compound	space group	case	expt.	theory	volume [Å³/atom]
RhCu<sub>4</sub>Al<sub>5</sub>	P4/m, #83	-	-	HSE	13.2
Cu<sub>3</sub>AsTe<sub>4</sub>	P-43m, #215	at p = 0.5 GPa	-	r²SCAN	26.3
MgYGaGe<sub>2</sub>	P3m1, #156	-	-	r2SCAN+SOC	21.7
Heusler TiFe<sub>2</sub>Ge	-	-	-	MACE-MPA-0 (machine-learned potential)	12.0
hafnium indium carbide	R3m, #160	-	-	r²SCAN	17.6
Hf<sub>2</sub>Cu<sub>3</sub>Ga	R-3m, #166	-	-	GGA-PBEsol	14.8
Mo<sub>2</sub>Si<sub>3</sub>C<sub>5</sub>	R3m, #160	under uniaxial strain of -1% in the [0001] direction	-	r²SCAN	11.3
SrPdH<sub>6</sub>	R-3m, #166	-	-	revTPSS	10.1
K2YScTe4	P2/m	-	-	HSE	34.2
Ti2Ta2N3	I4/mmm	-	-	r²SCAN	11.2
B11 TiAg	P4/nmm, #129	under uniaxial strain of +1.6% in the [110] direction	unstrained TiAg (P4/mmm): volume 17.17 Å³/atom (diffraction)	EAM (force field)	17.7
Ti<sub>2</sub>Sn	I4/mmm, #139	-	Ti2Sn (P63/mmc): volume 17.81 Å³/atom (diffraction)	PET-OMat-S (machine-learned potential)	18.5
Mg2CoZnCu2	C2/m	-	-	GGA-PBEsol	13.9
gallium monochloride	Cmcm, #63	under uniaxial strain of -0.8% in the [001] direction	-	optB88-vdW	25.7
NbTaAl2	Cmmm	-	-	GGA-PBEsol	16.4
anatase titania	-	-	volume 11.36 Å³/atom (diffraction)	vdW-DF-cx	11.4
pyrochlore Lu2V2O7	Fd-3m	+2.4% uniaxial strain along [110]	-	r2SCAN+D3(BJ)	11.0
stannite-type CZGS	-	-	-	GGA-PBEsol	18.2
Rh<sub>2</sub>ZnGe	P4/mmm, #123	-	-	HSE12s	13.4
ReCu4In	F-43m	-	-	HSE	13.5
MnAlSi	I4mm, #107	-	-	DFT-LDA	11.5
In<sub>4</sub>PTe<sub>3</sub>	Pm-3m, #221	-	-	r²SCAN	27.9
LaMn<sub>2</sub>Ge<sub>2</sub>	Fmmm, #69	-	-	PET-OMat-S (machine-learned potential)	18.3
MnRu2As	Fm-3m	-	-	r²SCAN	13.5
AuGeAs<sub>2</sub>	C2/m, #12	-	-	TM	19.4
Ti3Pt2Si	P4/mmm	-	-	GGA-PBEsol	14.6
CsAcS<sub>2</sub>	P6<sub>3</sub>/mmc, #194	-	-	r²SCAN	35.2
tetragonal lanthanum vanadate	-	-	LaVO4 (P21/c): volume 13.90 Å³/atom (293 K, diffraction)	SevenNet-0+D3(BJ) (machine-learned potential)	15.3
Al<sub>5</sub>Sb<sub>3</sub>As<sub>2</sub>	Cm, #8	under biaxial strain of +0.75% in the (001) plane	-	HSE	26.9
GeTiO<sub>4</sub>	Cc, #9	-	-	r2SCAN+D3(BJ)-ATM+SOC	18.9
ScBi<sub>2</sub>InO<sub>6</sub>	R3, #146	-	-	MACE-MPA-0 (machine-learned potential)	14.6
Nb2O5	Pmmn	-	Nb2O5 (C2/c): volume 11.91 Å³/atom (diffraction)	optB88-vdW	14.2